Simulation summary

Sn3NO4F3 (R3, no. 146)
functional: DSH
calculated smallest direct gap: 4.332 eV

ordered SnPbS0.5Se1.5 (P3m1, no. 156), pressurized to 3 GPa
functional: PBE0
calculated smallest direct gap: 1.635 eV

ordered BaZn2Si1.5Ge0.5O7 (Pm, no. 6)
functional: mBJ
calculated smallest direct gap: 5.561 eV

cubic potassium cadmium trifluoride
functional: DD-r²SCANH
calculated smallest direct gap: 10.04 eV
median energy of the optical transitions: 19.68 eV

MgCdHg4S6 (Cm, no. 8)
functional: HSE06 hybrid DFT
calculated smallest direct gap: 1.381 eV

BaHfSb2O8 (C2/m, no. 12), ε_biax = +1.5% in the (001) plane
functional: HSE06 hybrid DFT
calculated smallest direct gap: 4.293 eV
energy relative to the unstrained cell: 2.075 meV/atom
mean in-plane stress, positive in tension: 1.503 GPa

ordered Hg0.5Zn0.5Se (Cm, no. 8), under uniaxial strain of +1.5% in the [11-20] direction
functional: HSE06 hybrid DFT
calculated smallest direct gap: 0.707 eV
energy relative to the unstrained cell: 0.710 meV/atom
uniaxial stress, positive in tension: 0.834 GPa

La4Ti3O12 (R-3, no. 148), ε_biax = +1.6% in the (0001) plane
functional: HSE06 hybrid DFT
calculated smallest direct gap: 4.384 eV
lab value: unstrained La4Ti3O12 (R-3): band gap = 3.95 eV (powder, diffuse reflectance onset)

ordered Mg0.5Zn0.5Na2SiSe4 (Amm2, no. 38)
functional: mBJ
calculated smallest direct gap: 2.621 eV

Bi6S2Te7 (C2/m)
functional: evGW0@r²SCAN
calculated smallest direct gap: 0.739 eV

Nb4Ir4Ga2BiSb (I-4, no. 82)
functional: vdW-DF2
calculated smallest direct gap: 0.275 eV

aluminum(III) oxide (Pna21, no. 33)
functional: DD-r²SCANH
calculated smallest direct gap: 8.878 eV
median energy of the optical transitions: 17.12 eV
lab value: Al2O3 (α, R-3c): band gap = 8.8 eV (direct)

naphthalene (C10H8), pressurized to 1 GPa
functional: PBEsol+D3(BJ)
calculated smallest direct gap: 3.006 eV
lab value: C10H8 (P21/c) at ambient pressure: band gap = 5.0 eV (lower end of the quoted range of measured gaps)

C14H12N2S4 (P-1), at 2 GPa
functional: HISS
calculated smallest direct gap: 1.990 eV

tellurium(IV) oxide (P42/mbc, no. 135)
functional: HSE06+D3
remark: doubtful: two programs disagree under rev-vdW-DF2
calculated smallest direct gap: 4.801 eV
lab value: TeO2 (alpha-TeO2 (paratellurite), P41212): smallest direct gap = 3.79 eV (powder, diffuse reflectance spectroscopy)

K2PdHg2Cl8 (C2/m, no. 12), ε_biax = +1.5% in the (100) plane
functional: HSE06 hybrid DFT
calculated smallest direct gap: 3.517 eV
energy relative to the unstrained cell: 0.610 meV/atom
mean in-plane stress, positive in tension: 0.219 GPa

Na2CuSbS4 (I-42m, no. 121)
functional: HSE06 hybrid DFT
calculated smallest direct gap: 1.810 eV

Sr2ZrPbO6 (R3, no. 146)
functional: CAM-B3LYP
calculated smallest direct gap: 7.157 eV

ordered Zr0.25Ti0.75O2 (Pm, no. 6), under uniaxial strain of -2.4% in the [010] direction
functional: r²SCAN+rVV10
calculated smallest direct gap: 3.176 eV

ordered ZnSe0.125Te0.875 (Fmm2, no. 42)
functional: r2SCAN meta-GGA
calculated smallest direct gap: 1.706 eV

BiSbO4 (I41/amd)
functional: HSE06 hybrid DFT
calculated smallest direct gap: 3.639 eV
hole mass (harmonic mean over directions): 0.673 m_e

AgAlS2 (P3m1), +1.5% shear strain between [1-100] and [0001]
functional: DD-RSH-CAM
calculated smallest direct gap: 3.060 eV
lab value: unstrained AgAlS2 (chalcopyrite, I-42d): band gap = 3.13 eV

Ba2Au2Te2Se (C2/m, no. 12), lattice fixed to that of Ba2Ag2Te2Se
functional: HSE06 hybrid DFT
calculated smallest direct gap: 1.393 eV

ordered Hf0.5Zr0.5Se1.75Te0.25 (Cm, no. 8)
functional: HSE06+D3(BJ)
calculated smallest direct gap: 0.394 eV